At the PBE+D3(BJ) level, a 2D sheet of Ga<sub>2</sub>SeS (space group P6<sub>3</sub>mc) (1-layer) (remark: doubtful) shows a CBM depth below vacuum of 3.97 eV.

According to HSE06@PBE, a 2D sheet of indium gallium selenide (InGaSe<sub>2</sub>) (space group R3m) (layer count 2) (remark: doubtful) has a CBM depth below vacuum of 4.44 eV.

At the PBE+D3 level, a (010)-oriented Al<sub>2</sub>B<sub>2</sub>N<sub>3</sub>P surface (space group Cm) (film 6.7 angstroms in thickness) shows a CBM depth below vacuum of 3.24 eV.

According to GGA-PBEsol, the (10-10) surface of wurtzite CdS (space group P63mc) (14.3 Å film) has a CBM depth below vacuum of 4.60 eV. Experimentally, CdS (P63mc) has an electron affinity of 4.8 eV (single crystal, photoemission).